Simulation summary

formula & space group & method & remark & cell volume per atom [Å³/atom] & measured \\
\hline
trirutile Bi₂MgO₆ & - & DFT (PBEsol) & - & 13 & - \\
Ga₂PbO₄ & Ama2, orthorhombic & SevenNet-l3i5 (machine-learned potential) & - & 16 & volume 15.07 Å³/atom (diffraction) \\
BiSbSe₃ & R3m, rhombohedral & SevenNet-l3i5+D3(BJ) (machine-learned potential) & - & 27 & - \\
wurtzite zinc sulfide & - & DFT (PBE) & - & 21 & volume 19.81 Å³/atom (diffraction) \\
WFe & Pm3̄m, cubic & DFT (PBE) & - & 14 & - \\
InB3N2P2 & P21/m & PET-MAD-S 1.6+D3(BJ) (machine-learned potential) & - & 14 & - \\
ordered InAs₀.₅Sb₀.₅ & R3̄m, rhombohedral & MACE-MPA-0 (machine-learned potential) & - & 26 & - \\
Zn₄S₃O & P4̄3m, cubic & DFT (PBE) & - & 18 & - \\
InSr₃N₃ & P6₃/m, hexagonal & DFT (PBEsol) & - & 20 & - \\
HfZr2Ti3N6 & C2/m & DFT (PBEsol) & - & 11 & - \\
Ta₂LiNaO₆ & R3, rhombohedral & SevenNet-0 (machine-learned potential) & - & 12 & - \\
TiTaRu2 & P4/mmm & DFT (PBEsol) & - & 15 & - \\
FeCo & Cmmm, orthorhombic & EAM (force field) & - & 11 & FeCo (Pm-3m): volume 11.66 Å³/atom (diffraction) \\
Ga₃In₃P₅As & P1, triclinic & PET-OMAD-S (machine-learned potential) & - & 23 & - \\
ScInO₃ & C2/m, monoclinic & DFT (PBEsol) & - & 13 & - \\
TiZrHf₆C₂N₆ & Pm, monoclinic & PET-MAD-S 1.6 (machine-learned potential) & - & 12 & - \\
Al₇P₃Sb₂As₂ & P1, triclinic & DFT (PBE) & - & 24 & - \\
Zr3GeO8 & P2/m & rigid-ion Morse (force field) & - & 12 & Zr3GeO8 (I-42m): volume 10.91 Å³/atom (diffraction) \\
In2GaAlSbAs3 & Pmm2 & DFT (PBEsol) & - & 27 & - \\
AlGaHfMoO8 & Cm & PET-OMat-S+D3(BJ) (machine-learned potential) & - & 12 & - \\
wolframite-type scandium tantalate & - & MACE-MPA-0+D3(BJ) (machine-learned potential) & - & 12 & - \\
H₄MnO₂Cl₂ & C2/m, monoclinic & DFT (r2SCAN) & not the ground state & 13 & volume 13.22 Å³/atom (diffraction) \\
RbCs₂I₃ & I4/mmm, tetragonal & PET-MAD-S 1.6 (machine-learned potential) & - & 56 & - \\
Ge₅C₃ & P4̄3m, cubic & DFT (r2SCAN) & - & 15 & - \\
Li2ZrMoO6 & R3 & DFT (PBEsol) & - & 11 & - \\
1T-lithium titanium disulfide & P3̄m1, trigonal & PET-OMat-S (machine-learned potential) & - & 16 & volume 16.03 Å³/atom (diffraction) \\
In₂GeCl₃I₃ & R3m, rhombohedral & DFT (PBE) & doubtful & 37 & - \\
alpha-PdBi₂ & C2/m, monoclinic & PET-OMAD-S (machine-learned potential) & - & 25 & volume 24.95 Å³/atom (diffraction) \\
t-hafnium oxide & - & revPBE & - & 12 & HfO2 (P21/c): volume 11.53 Å³/atom (diffraction) \\
Hf₂GeSi₃N₈ & Cm, monoclinic & PET-OMat-S (machine-learned potential) & - & 11 & - \\
Al₆GaYIn₄N₁₂ & P1, triclinic & PET-MAD-S 1.6+D3(BJ) (machine-learned potential) & - & 12 & - \\
H₂Zn₄AsPO₁₀ & P1, triclinic & MACE-MPA-0 (machine-learned potential) & - & 12 & - \\